{"compound": "(010)-oriented monoclinic Ge4S2SeTe surface", "space_group": "P21/m, monoclinic", "system": "9.8 Å film", "method": "HSE06", "calculated electronic band gap [eV]": 0.87}
{"compound": "monoclinic Ni5Pt3Pd6Al2", "space_group": "C2, monoclinic", "method": "HSEsol", "calculated electronic band gap [eV]": 0.00}
{"compound": "(10-11)-oriented AlB2-type YB2 surface", "space_group": "P6/mmm, hexagonal", "system": "11.4 Å film", "experiment": "bulk YB2 (P6/mmm): band gap = 0 eV (metallic, no gap)", "method": "HSE12", "calculated electronic band gap [eV]": 0.00}
{"compound": "hexagonal Ba3CrN3", "space_group": "P63/m, hexagonal", "method": "PBEsol", "calculated electronic band gap [eV]": 0.00}
{"compound": "tetragonal CaSiN2", "space_group": "I-42d, tetragonal", "experiment": "CaSiN2 (Pbca): optical gap = 4.5 eV (at an unstated temperature, by diffuse reflectance)", "method": "HSE06", "calculated electronic band gap [eV]": 5.40}
{"compound": "(010)-oriented monoclinic Be2ZnTe3 surface", "space_group": "Cc, monoclinic", "system": "12.2 Å film", "method": "r2SCAN", "calculated electronic band gap [eV]": 2.25}
{"compound": "tetragonal YbCuSb2", "space_group": "P4/nmm, tetragonal", "method": "HSE06", "calculated electronic band gap [eV]": 0.00}
{"compound": "(010)-oriented orthorhombic CaMg2Rh surface", "space_group": "Pnma, orthorhombic", "system": "3.9 Å film", "method": "HISS", "calculated electronic band gap [eV]": 0.00}
{"compound": "PtV2Se6", "space_group": "C2/m", "system": "sheet, 2 layers", "method": "HSE06+D3(BJ)", "calculated electronic band gap [eV]": 0.00}
{"compound": "(010)-oriented monoclinic In2HfSiO7 surface", "space_group": "Cm, monoclinic", "system": "4.4 Å film", "method": "HISS", "calculated electronic band gap [eV]": 4.47}
{"compound": "Zr2SSeTe2", "space_group": "Pm", "system": "sheet, 4 layers", "method": "r2SCAN+rVV10+SOC", "calculated electronic band gap [eV]": 0.00}
{"compound": "Ti4TaFe5", "space_group": "P4/mmm", "method": "PBEsol+DMFT", "calculated electronic band gap [eV]": 0.00}
{"compound": "Bi4TeS5", "space_group": "Pmn21", "method": "HSE06+D3", "calculated electronic band gap [eV]": 1.72}
{"compound": "YbPb3", "space_group": "Pm-3m", "system": "(111) surface, 11.1 Å film", "experiment": "bulk YbPb3 (L1_2, Pm-3m): band gap = 0 eV (a metal, no gap)", "method": "HSE06", "calculated electronic band gap [eV]": 0.00}
{"compound": "rhombohedral LiDySe2", "space_group": "R-3m, rhombohedral", "method": "PBEsol+D3(BJ)+U", "calculated electronic band gap [eV]": 1.18}
{"compound": "(110)-oriented tetragonal Ta3Ru2Al surface", "space_group": "P4/mmm, tetragonal", "system": "4.2 Å film", "method": "HSE06", "calculated electronic band gap [eV]": 0.00}
{"compound": "(100)-oriented tetragonal BaRuIrGe2 surface", "space_group": "I-4m2, tetragonal", "system": "12.8 Å film", "method": "HSE06", "calculated electronic band gap [eV]": 0.00}
{"compound": "TaV5W6", "system": "(001)-oriented film, about 13 Å thick ({110} on the underlying cubic axes), with Hf for the outermost V", "method": "PBEsol", "calculated electronic band gap [eV]": 0.00}
{"compound": "monoclinic Ga4Al2AsSb5", "space_group": "C2, monoclinic", "method": "HSE06", "calculated electronic band gap [eV]": 1.13}
{"compound": "(100)-oriented tetragonal CeScSb surface", "space_group": "I4/mmm, tetragonal", "system": "8.8 Å film", "method": "PBEsol", "calculated electronic band gap [eV]": 0.00}
{"compound": "(100)-oriented tetragonal Co2B surface", "space_group": "I4/mcm, tetragonal", "system": "7.4 Å film", "experiment": "bulk Co2B (I4/mcm): band gap = 0 eV (a metal, no gap)", "method": "HSE06", "calculated electronic band gap [eV]": 0.00}
{"compound": "BaLa2Zn3", "space_group": "P4/mmm", "system": "(110) surface, 10.7 Å film", "method": "HSE06", "calculated electronic band gap [eV]": 0.00}
{"compound": "(010)-oriented orthorhombic Fe2Pt3 surface", "space_group": "Fdd2, orthorhombic", "system": "6.5 Å film", "method": "BLYP", "calculated electronic band gap [eV]": 0.00}
{"compound": "(100)-oriented tetragonal BaCdBiF surface", "space_group": "P4/nmm, tetragonal", "system": "9.3 Å film", "method": "HSE06", "calculated electronic band gap [eV]": 0.84}